Computed values

ErNbO4 [I-4m2], +2% biaxial strain in the (001) plane
functional: hybrid DFT (HSE06)
largest single-site spin moment (m$_{max}$): 2.957 Bohr magnetons

hexagonal close-packed rhenium, +1% biaxial strain parallel to (11$\bar{2}$0)
functional: DFT (LDA)
remark: doubtful
mean carrier speed at the Fermi energy: 5.053 10⁵ m/s

La$_{2}$ScAlO$_{6}$ [I4/m, no. 87], +0.5% biaxial strain parallel to (100)
functional: DFT-PBEsol
V/N: 11.9 A^3/atom

H-lanthanum borate [P2$_{1}$/m, no. 11], -1% uniaxial strain parallel to [001]
functional: PBE+D3
directionally averaged hole effective mass (harmonic mean): 1.429 m_e
strain energy per atom: 0.257 meV atom⁻¹
uniaxial stress (+ tensile, − compressive): -0.654 GPa

CdZnSnGeO$_{6}$ [R3, no. 146], under +1.8% shear between [0001] and [1$\bar{1}$00]
functional: HSE06@PBE
remark: doubtful: differences from other cells or methods may come from unequal k-meshes, smearings or other settings
calculated electronic band gap: 3.19 eV

GeScSb$_{3}$S$_{7}$ [P3m1, no. 156], -1% uniaxial strain parallel to [0001]
functional: rVV10
V/N: 23.6 A^3/atom

PtPdNi$_{2}$Ge$_{4}$ [Pm, no. 6], -1.2% uniaxial strain parallel to [010]
functional: DFT-PBEsol
d$_{max}$ from Pt to its first coordination shell: 2.909 Å
mean strain normal to the load axis: 0.483 %

titanium [Im$\bar{3}$m, no. 229], at 5 GPa
functional: DFT (LDA)
electronic DOS in a window of about ±0.2 eV centered on the Fermi energy: 1.902 states/eV per atom
mean carrier speed at the Fermi energy: 3.465 10⁵ m/s

LiI [P63mc], +2.4% biaxial strain in the (0001) plane, other dimensions held
functional: HSE06@PBE
calculated electronic band gap: 5.08 eV
experiment: LiI (P63mc): optical gap 6.12 eV (film, exciton spectrum)

tetragonal magnesium fluoride
functional: WC
V/N: 10.9 A^3/atom
experiment: volume 10.87 Å³/atom (diffraction)

paraelectric LN, +3% (0001) biaxial strain, out-of-plane dimension fixed
functional: HSE06@PBE
calculated electronic band gap: 4.43 eV
experiment: unstrained LiNbO3 (R3c): band gap 3.76 eV (powder, diffuse reflectance)

BaSnS$_{3}$ [P6$_{3}$/mmc, no. 194]
functional: PET-OMAD-S (machine-learned potential)
V/N: 25.2 A^3/atom

Ru$_{7}$Pt$_{3}$ [Amm2, no. 38], +1.2% uniaxial strain parallel to [001]
functional: DFT-PBEsol
calculated electronic band gap: 0.00 eV

K2Ni2Sn2O7 [P-31m]
functional: PBE+U
largest single-site spin moment (m$_{max}$): 1.790 Bohr magnetons

epsilon-iron monosilicide, +2% (111) biaxial strain, out-of-plane dimension fixed
functional: DFT-PBE
calculated minimum direct band gap: 0.172 eV
experiment: unstrained FeSi (P213): smallest direct gap 0.08 eV (single crystal, 4.2 K, infrared reflectivity and THz spectroscopy)

Ti$_{2}$IrPtSi$_{4}$ [Pm, no. 6], +3% (100) biaxial strain, out-of-plane dimension fixed
functional: DFT-PBE
calculated electronic band gap: 0.00 eV

SrAgAs [P6$_{3}$/mmc, no. 194], +1.2% uniaxial strain parallel to [1$\bar{1}$00]
functional: MACE-MPA-0 (machine-learned potential)
remark: without LO-TO splitting
ω$_{max}$(Γ): 164 cm⁻¹

Si3GeO8 [Pmm2]
functional: MACE-MPA-0 (machine-learned potential)
V/N: 8.5 A^3/atom

GeTiO$_{4}$ [Cmmm, no. 65]
functional: DFT-PBEsol
remark: doubtful
static dielectric constant κ: 65.2

YNbPdZn [Pm, no. 6]
functional: revPBE
remark: doubtful: it includes the strain energy of another functional's geometry
heat of formation: -0.16 eV per atom

Ga2TeSe [Fmmm], +0.5% biaxial strain in the (001) plane
functional: DFT-PBE
d$_{max}$ from Ga to its first coordination shell: 3.423 Å
strain perpendicular to the (001) plane: -0.275 %

LiGaNCl [R3m, no. 160], same cell size and shape as LiInNCl
functional: HSE06@PBE
calculated electronic band gap: 1.66 eV

Cs$_{3}$BrI$_{2}$ [P4/mmm, no. 123], +1.5% biaxial strain parallel to (001)
functional: MACE-MPA-0 (machine-learned potential)
strain energy per atom: 1.560 meV atom⁻¹
mean in-plane stress (negative in compression): 0.341 GPa

WSSe [P$\bar{6}$m2, no. 187], P$\bar{6}$m2 site ordering, fraction of unlike pairs = 35%
functional: GFN1-xTB (tight binding)
calculated electronic band gap: 0.29 eV
experiment: WSSe (P3m1): optical gap 1.9 eV (film, 1 layer, 0 K, photoluminescence)

PbSi2S [Cm], at 4.5 GPa
functional: r²SCAN+rVV10
remark: doubtful
electronic DOS in a window of about ±0.4 eV centered on the Fermi energy: 0.278 states/eV per atom

Ga2TaNbN4 [P-6m2]
functional: PET-OMat-S (machine-learned potential)
minimum optical phonon frequency ω$_{min}$ at the Γ point (imaginary modes negative): 93.28 cm⁻¹

LuNbO4 [Cmmm]
functional: LAK
remark: doubtful: it includes the strain energy of another functional's geometry
heat of formation: -3.30 eV per atom

tricobalt boride [P$\bar{3}$m1, no. 164]
functional: DFT-PBE
heat of formation: 0.04 eV per atom

ordered Ba$_{0.5}$Sr$_{0.5}$Hg$_{5}$ [P6/mmm, no. 191]
functional: PW91
electronic DOS in a window of about ±0.4 eV centered on the Fermi energy: 0.429 states/eV per atom

Fe$_{3}$Hf$_{2}$Si$_{2}$P$_{2}$ [Cmce, no. 64]
functional: DFT-PBE
calculated E$_{CBM}$ − E$_{VBM}$ over the mesh k-points only (may exceed the true E$_{g}$, taken as 0 if below 0.1 eV): 0.00 eV

LuPtCu$_{4}$ [F$\bar{4}$3m, no. 216]
functional: PET-OMat-S (machine-learned potential)
bulk elastic modulus: 136 GPa

NiPt [P2, no. 3]
functional: LDA (VWN)
electronic DOS in a window of about ±0.2 eV centered on the Fermi energy: 1.687 states/eV per atom
electron spin polarization in an energy window around E$_{F}$: -53.94 %
largest single-site spin moment (m$_{max}$): 0.794 Bohr magnetons
experiment: Ni0.5Pt0.5 (alloy, Fm-3m): ordered moment 0.28 μB (for Ni, magnetic diffuse neutron scattering)